How well do first-principles methods describe BaPdCl4 (Pbcn)?

Volume. Calculations give 28.09 Å³/atom with HSE, 26.52 Å³/atom with r2SCAN+rVV10, 29.31 Å³/atom with MACE-MPA-0 (machine-learned potential), 27.44 Å³/atom with r²SCAN, 26.74 Å³/atom with r2SCAN+D3(BJ) and 26.33 Å³/atom with GGA-PBEsol. In the lab it is 27.02 Å³/atom (diffraction).